First-principles data

When In2GaAl2Sb5 [Cm] (-1.5% biaxial strain in the (001) plane) is calculated with r2SCAN, the volume is 31.0 Å³ per atom. We ran MS2 on CsCl-type KI and found that its volume is 39.5 Å³ per atom. As measured, KI (Fm-3m) has a volume of 44.09 Å³/atom (diffraction). We ran PBE on Pb2TaSnO6 [P4/mmm] (at 2.5 GPa) and found that its volume is 13.9 Å³ per atom. We ran PBEsol on rhombohedral AlGaZn3O6 [R3m, No. 160] (uniaxial strain ∥ [0001]: -3%) and found that its volume is 10.7 Å³ per atom. When Ag9InSnBi [P3m1] (+2% biaxial strain in the (0001) plane) is calculated with PBE, the volume is 20.2 Å³ per atom. We ran PBE on CuInOS [Pmm2] and found that its volume is 17.8 Å³ per atom. We ran LDA on tetragonal Cu2Sc [I4/mmm, No. 139] ((001)-plane biaxial strain: +1.6%) and found that its volume is 14.3 Å³ per atom. When InGaPSb [P3m1] is calculated with PBEsol, the volume is 27.0 Å³ per atom.